Computed values

GaAl2BN4 (Pmm2) by optB88-vdW → m_e* 0.36 m_0
RuNiCu (I4mm) by MACE-MPA-0 (machine-learned potential) → C44 114.8 GPa, Poisson's ratio (Hill) 0.314, longitudinal sound speed in the polycrystalline material 5.477 km s⁻¹, aggregate shear-wave velocity V_S 2.850 km s⁻¹, Debye temperature Θ_D from the average sound velocity 411.6 K
indium (In) (Cmme), pressurized to 1 GPa by GGA-PBE → bulk modulus 41 GPa; vs experiment: In (I4/mmm) at ambient pressure: bulk modulus = 42 GPa
Ti3SnO8 (C2/m), +2.4% biaxial strain in the (001) plane by GFN1-xTB (tight binding) → m_e* 0.92 m_0
HfSiCSn (P3m1), lattice fixed to that of GeSiCSn by GGA-PBE → DOS near E_F (about ±0.2 eV) 0.166 states/eV per atom, avg. Fermi velocity v_F 5.437 10⁵ m/s
cubic perovskite lead hafnate by PBEsol+U → modulus of rigidity (Hill average) 93.16 GPa, E_Hill 238.8 GPa, C11 362.6 GPa, C12 92.34 GPa, C44 72.34 GPa
thenardite (Na2SO4) (Fddd) by GGA-PBEsol → static k value 5.7; vs experiment: static permittivity = 7.9 (298 K)
monoclinic hafnium oxide, biaxially strained by +1.5% in the (001) plane by GGA-PBEsol → theoretical E_g 3.93 eV; vs experiment: unstrained HfO2 (monoclinic, P21/c): band gap = 6.0 eV (approximate)
bismuth sulfobromide (BiSBr), 2D sheet, -0.75% in-plane biaxial strain by PET-OMat-S (machine-learned potential) (remark: without LO-TO splitting) → highest phonon wavenumber at q = 0 (without LO–TO splitting) 242 cm^-1
SnPtS2Se2 (C2/m) by r2SCAN+rVV10 → average Sn-site bond length (6 nearest neighbors) 2.636 angstrom
ScAlN2 (R-3m), biaxially strained by +1.2% in the (10-10) plane by GGA-PBE → theoretical E_g 0.59 eV
ReSSe, 2D sheet by r²SCAN → DOS near E_F (about ±0.2 eV) 0.689 states/eV per atom
In4Al2As3Sb3 (P3m1), -1.6% uniaxial strain along [11-20] by GGA-PBEsol → volume 29.4 Å³ per atom
In2Ga2PAs3 (R3m) by LDA → volume 24.2 Å³ per atom
ZnSiN2 (R3m), at 15 GPa by PBE+D3(BJ) → m_h* (harmonic average over directions) 0.693 m_0
ZrFe6Ge6 (P6/mmm), ferromagnetic configuration by r²SCAN → net magnetic moment μ 1.11 μB/atom
ReMoSe3S, 2D sheet by GGA-PBE (remark: doubtful) → work function 4.34 eV
lanthanum tantalate (LaTaO4) (P2/c), +1% uniaxial deformation along [001], cell otherwise fixed by r2SCAN+rVV10 → m_e* 1.63 m_0
MgZn2O3 (Cm) by LAK → theoretical minimum direct band gap 2.078 eV; vs experiment: MgZn2O3 (alloy, P63mc): band gap = 3.99 eV (film, optical transmission)
In6Ga6TeS2Se9 (P31m), +2.4% biaxial strain in the (0001) plane by HSE06@PBE → theoretical minimum direct band gap 0.708 eV
WCrO6 (P4/mmm) by GGA-PBEsol → ρ 5.383 g/cc, mean NN distance 1.834 angstrom, length of lattice vector a 3.726 angstrom, lattice parameter c 7.371 angstrom, average Cr-site bond length (6 nearest neighbors) 1.837 angstrom
In4Te2SeS (Fmm2), biaxially strained by +2% in the (010) plane by PET-OMat-S (machine-learned potential) → volume 32.1 Å³ per atom
rutile titanium dioxide by optB86b-vdW → theoretical E_g 1.79 eV; vs experiment: band gap = 3.0 eV (rutile)
PbRu2SnO6 (P4/mmm) by LDA → formation enthalpy -1.24 eV/atom
Pb2Si6C7Ge (P3m1) by MACE-MPA-0 (machine-learned potential) → softest optical mode frequency at q = 0 (negative if unstable) 15.00 cm^-1
Na2CuF4 (P21/c), biaxially strained by -1.5% in the (100) plane by GGA-PBEsol (remark: doubtful) → m_e* 4.13 m_0
Ga4P2AsSb (I-4), -0.8% biaxial strain in the (110) plane by GGA-PBEsol → volume 22.3 Å³ per atom
MnHI (P63/mmc) by SevenNet-0 (machine-learned potential) → formation enthalpy -0.09 eV/atom
AuInCl4 (C2/m) by PBE+D3(BJ) → volume 25.7 Å³ per atom
MnFe3Ni4 (P2/m), under biaxial strain of +1.5% in the (001) plane, other dimensions fixed by GGA-PBEsol → mean NN distance 2.472 angstrom, shortest Mn nearest-neighbour distance 2.496 angstrom, maximum first-shell bond length around manganese 2.522 angstrom
La2NiAlO6 (P4/mmm) by MACE-MPA-0 (machine-learned potential) (remark: without LO-TO splitting) → highest phonon wavenumber at q = 0 (without LO–TO splitting) 591 cm^-1
Cd3ZnS2Se2 (Cmm2) by GGA-PBEsol → length of lattice vector a 8.222 angstrom, b-axis lattice constant 8.282 angstrom, lattice parameter c 5.835 angstrom, ρ 5.221 g/cc, mean NN distance 2.443 angstrom